Simulation summary

crystal; space group; case; theory; remark; volume per atom [A^3/atom]; lab value
CdNi5; Cmmm, orthorhombic; -; SevenNet-0 (machine-learned potential); -; 12.3; -
NiGe; C2/m, monoclinic; -; BEEF-vdW; -; 13.9; NiGe (Pnma): volume 13.40 Å³/atom (diffraction)
TiMoSi2C4; P3m1, trigonal; -; r²SCAN+SOC; -; 11.7; -
Ta5Al3; I4/mcm, tetragonal; -; PET-MAD-S 1.6 (machine-learned potential); -; 16.9; -
ordered MoSe1.5Te0.5; P-1, triclinic; P-1 ordering, 46% unlike pairs; rVV10; -; 23.1; -
MgCdBe2S4; P3m1; -; HSE06; -; 18.9; -
TiMoCo6; P4/mmm, tetragonal; P4/mmm ordering, 33% unlike pairs; PBEsol; -; 11.0; -
V4O9; Pnma, orthorhombic; uniaxial [010] strain of +1%; HSE06; -; 11.9; unstrained V4O9 (Pnma): volume 11.76 Å³/atom (diffraction)
Y4S3O4; Amm2; -; r2SCAN; -; 16.9; -
Fe6InGe; P4/mmm; -; PBEsol; -; 12.4; -
Mn2Au4Zn3; C2/m, monoclinic; -; HSE06; -; 16.4; -
Ti4Mn3Fe; I4/mmm, tetragonal; I4/mmm ordering, 42% unlike pairs; PBEsol; -; 12.6; -
IrAl8; I4/mmm; at 5 GPa; PBEsol; -; 14.7; -
TiSn2Pt2Se10; P3m1, trigonal; uniaxial [1-100] strain of -1.2%; rev-vdW-DF2; -; 23.0; -
ZrMn4In; F-43m, cubic; parallel spin alignment; r2SCAN; doubtful; 17.4; -
AgI3; R-3m, rhombohedral; at p = 3 GPa; HSE06; -; 35.5; -
C12Cl8N4Se2; C2/m, monoclinic; -; HSE06+D3(BJ); -; 17.3; -
HfGe2SSe5; Cm; -; HSE06+D3; -; 24.4; -
Nb8Mo; I4/mmm, tetragonal; -; vdW-DF3-opt2; -; 17.5; -
Ce4Pt3AuIn2; Amm2, orthorhombic; -; MS1; -; 22.7; -
Cs2LiTiCl6; P-3m1, trigonal; -; PBEsol; -; 26.6; -
1T''-NbTe2; -; (010) biaxial strain, ε = +4.5%; MS-B86bl; -; 29.2; unstrained NbTe2 (C2/m): volume 26.20 Å³/atom (diffraction)
Sr2AlTaO6; P4/mmm, tetragonal; P4/mmm ordering, 67% unlike pairs; PBEsol; -; 11.9; -
Cu3AsSe4; Pmm2, orthorhombic; -; r2SCAN; -; 21.6; -